Calculations on Ag2Hg3S4 (I222) with r²SCAN yield an average volume per atom of 25.6 Å^3/atom.
With the free ion's multiplets, we obtain for NaEuO2 (I41/amd) a 300 K effective moment of the f-block ion in the free-ion limit of 3.1 μ_B.
With r²SCAN+rVV10, we obtain for NiTa3S6 (P6322) a ρ of 7.74 g cm⁻³, an energy relative to competing phases of -12 meV/atom, an atomization energy per atom of 6.01 eV per atom and a D(E_F) of 0.25 per eV per atom.
Calculations on WMn4Ni (P4/mmm) with r²SCAN yield an average volume per atom of 13.5 Å^3/atom.
With r²SCAN, we obtain for Li4FePd5 (P4/mmm) a largest atomic magnetic moment of 3.41 μ_B, a magnetization of 0.00 T, a magnitude of the spin polarisation of the Fermi-level density of states of 0.0 % and an energy of the lowest non-ferromagnetic order relative to the ferromagnetic state of -12 meV per magnetic atom.
With r²SCAN, we obtain for ZnIn2Te2Se2 (C2) an average volume per atom of 31.1 Å^3/atom.
Calculations on Hf6CoGa2 (P-62m) with r²SCAN yield a formation energy of -0.39 eV per atom.
With r²SCAN+rVV10, we obtain for PdSe2 (P2/m) (no spin) a formation energy of -0.23 eV per atom.
With PBEsol, we obtain for Ti2Fe3BiSb (Fd-3m) a formation energy of -0.13 eV per atom.
Calculations on Rb2LiVO4 (Cmc21) with r²SCAN+rVV10 yield a G-modulus of 10 GPa and a Young modulus of 27 GPa.
With r²SCAN+rVV10, we obtain for EuTe (P63/mmc) an average volume per atom of 43.0 Å^3/atom. In the lab, EuTe (Fm-3m) shows a volume of 35.68 Å³/atom (diffraction).
With r²SCAN+rVV10, we obtain for NiC2N2H8(C2O4) (C2/m) a largest atomic magnetic moment of 1.64 μ_B, a magnetization of 0.00 T and an energy of the lowest non-ferromagnetic order relative to the ferromagnetic state of -17 meV per magnetic atom.
With r²SCAN+rVV10, we obtain for Cs2NaCuCl6 (Fm-3m) a net magnetization of 0.00 μB/atom.
With a test of r²SCAN's magnetic order (no splitting calculated), we obtain for LiScCl3 (P-1) a HSE06 mean altermagnetic band splitting of 0.000 eV.
Calculations on Cs2Fe2O3Se (R32) (transition: Néel) with r²SCAN linear response, mean field yield a linear-response MFA antiferromagnetic transition temperature T_N of 1773 K.
With r²SCAN+U, we obtain for LiNiFe2O4 (P-1) a ρ of 5.31 g cm⁻³ and an energy relative to competing phases of 48 meV/atom.